Calculated properties

We ran a Pourbaix diagram (r²SCAN, with tabulated energies of ions and oxides) on Ag2LiPd2 (space group P6_3/mmc) (pH: 7) and found that its driving force to decompose in water at pH 7 and 0.4 V is 0.55 eV per atom, its share of its atoms other than O and H that dissolve or leave as gas at pH 7 and 0.4 V is 20 % and its volume of the solids with oxygen that it turns into at pH 7 and 0.4 V, over its own is 0.0.